Simulation summary

Formula  Space group  System  Theory  Result  experiment
ordered Rb0.5K1.5MnF6  P-4m2  -  r2SCAN meta-GGA  largest local spin magnetic moment μ_spin 2.820 Bohr magnetons  -
gamma′-NbCo3  -  -  DFT (PBE)  C44 167.8 GPa; VRH Poisson's ratio 0.265; longitudinal wave velocity of the polycrystalline aggregate 6.734 km s⁻¹; polycrystalline shear wave velocity 3.806 km s⁻¹; Debye temperature from elastic wave velocities 550.8 K  -
vacancy-ordered double perovskite Cs2PbCl6  -  -  PW91  V/N 35.1 Å^3/atom  volume = 31.57 Å³/atom (diffraction)
Hg2NBr  R3m  at 4 GPa  HSE06 hybrid DFT  calculated band gap E_g 0.00 eV  -